Simulation summary

With DFT (PBE), we obtain for stishovite (SiO2) (P42/mnm) (+2% uniaxial strain along [110]) a calculated Eg of 5.21 eV. As measured, unstrained SiO2 (P42/mnm) has an optical gap of 8.75 eV (single crystal, 290 K, optical absorption threshold).

Calculations on tetragonal C₂Ca (-3% uniaxial deformation along [110]) with PBE0@PBE yield a calculated Eg of 3.20 eV.

With MS2, we obtain for HgMgTe₃Zn (P3m1) a calculated Eg of 0.75 eV.

Calculations on 3C-CSi (F-43m) (-1% uniaxial deformation along [110]) with WC yield a calculated Eg of 1.18 eV. In the lab, unstrained CSi (3C, F-43m) shows a band gap of 2.36 eV (300 K).